DFT results

At the PBE+D3(BJ) level, InGaAlN₃ [#9] ((100)-plane biaxial strain: +2.4%, cell clamped out of plane) shows a computed E_g^dir of 1.427 eV. According to r2SCAN+D3(BJ), Cd₃Br₄Cl₂ [#2] (-3.6% (100) biaxial strain) has a computed E_g^dir of 3.800 eV. At the HSE06@PBE level, BaHfSi3O9 [P-6c2] (+1.6% biaxial strain in the (0001) plane, other dimensions held) shows a computed E_g^dir of 6.476 eV. At the HSE06 level, CdZnS₂ [#156] (+2.4% (0001) biaxial strain) shows a computed E_g^dir of 2.431 eV. At the PBEsol level, MgSnGe₂O₇ [#5] shows a computed E_g^dir of 2.617 eV. According to PBEsol, Mg₆ZnO₇ [#12] has a computed E_g^dir of 4.009 eV. When PbBr2 (Pnma) is measured, the optical gap is 3.97 eV (8 K, polarized reflectance). According to LDA, PbBr₂ [#156] has a computed E_g^dir of 2.154 eV. When La2Ti2O7 (P21) is measured, the optical gap is 4.05 eV (from a Tauc plot, at an unstated temperature, by diffuse reflectance, on a powder). According to SCAN, La₂Ti₂O₇ [#227] (fixed La₂Zr₂O₇ cell) has a computed E_g^dir of 3.050 eV. When unstrained Ta2O5 (Amm2) is measured, the band gap is 4.0 eV (powder, diffuse reflectance). According to HSE06@PBE, Ta2O5 [Cmmm] (+4.5% uniaxial strain along [001]) has a computed E_g^dir of 4.043 eV. According to HSE06@PBE, KSrH₃ [#221] has a computed E_g^dir of 2.742 eV. As measured, unstrained InSe (P-6m2) has a band gap of 1.31 eV (4 K, near-band-edge photoluminescence peak). At the HSE06@PBE level, epsilon-InSe (-0.8% (0001) biaxial strain) shows a computed E_g^dir of 1.051 eV. According to r2SCAN, InGaTe₂ [#23] has a computed E_g^dir of 0.304 eV. When BN (hexagonal (h-BN), P63/mmc) is measured, the smallest direct gap is 6.4 eV (film, 300 K, photocurrent spectroscopy). According to HSE06@PBE, h-BN [#194] (+1% uniaxial strain parallel to [11-20]) has a computed E_g^dir of 4.829 eV. At the HSE03 level, ZnHg₅S₆ [#6] (fixed CdHg₅S₆ cell) shows a computed E_g^dir of 0.411 eV. According to HSEsol, a two-dimensional structure of P₂Se₃ (-1% in-plane uniaxial strain perpendicular to the shortest lattice vector) has a computed E_g^dir of 2.889 eV. At the r2SCAN level, Ba2SrSn3O9 [P4/mmm] shows a computed E_g^dir of 1.945 eV. At the vdW-DF-cx level, Cu4InGa3O8 [P-3m1] shows a computed E_g^dir of 0.960 eV. According to LAK, TlSbO3 [R-3] has a computed E_g^dir of 3.043 eV. At the PBEsol level, SnGeSi6 [R3m] (at 2 GPa) shows a computed E_g^dir of 0.173 eV. According to HSE03, Sn3Si [P3m1] (remark: doubtful: the step to a band edge, which was taken from another method's bands, may not hold here) has a computed E_g^dir of 0.275 eV. Experimentally, unstrained CdF2 (Fm-3m) has a smallest direct gap of 8.4 eV. At the vdW-DF-C09 level, fluorite CdF2 [Fm-3m] (-4.5% uniaxial strain along [110], other dimensions held) shows a computed E_g^dir of 3.478 eV. According to PBE, HfMoO₅ [#6] ((001)-plane biaxial strain: +3%, cell clamped out of plane) has a computed E_g^dir of 1.060 eV. According to PBE+D3(BJ), Mg₃SnO₄ [#65] has a computed E_g^dir of 1.334 eV. Experimentally, CrPS4 (C2/m) has an optical gap of 1.4 eV (optical absorption edge). At the HSE06 level, CrPS₄ [#12] (NM calculation) shows a computed E_g^dir of 0.246 eV. Experimentally, unstrained AlP (F-43m) has a smallest direct gap of 3.62 eV. At the TPSS level, zinc-blende AlP [F-43m] (+1.2% biaxial strain in the (110) plane) shows a computed E_g^dir of 3.239 eV. At the HSE06@PBE level, TlAlPAs [R3m] shows a computed E_g^dir of 0.783 eV. According to WC, Pb3Hf2O7 [I4/mmm] has a computed E_g^dir of 2.014 eV. According to HSE03, Ga2Si2O7 [Fd-3m] (at 6 GPa) has a computed E_g^dir of 3.875 eV. According to WC, NaInOS [#25] (remark: doubtful: the gap is so narrow that the bands may be crossed or inverted) has a computed E_g^dir of 0.264 eV. According to GW (G₀W₀@PBE), Mg₃ZnO₄ [#221] (under +2.4% shear between [001] and [110]) has a computed E_g^dir of 5.059 eV. Measurements on MgSiO3 (enstatite, Pbca) find a band gap of 8.8 eV (300 K, normal-incidence specular reflectance). At the PBEsol level, MgSiO3 [C2/m] shows a computed E_g^dir of 4.602 eV. As measured, GaAlO3 (alloy, R-3c) has a band gap of 6.45 eV (film, XPS energy-loss onset). At the HSE06@PBE level, GaAlO₃ [#167] shows a computed E_g^dir of 4.763 eV.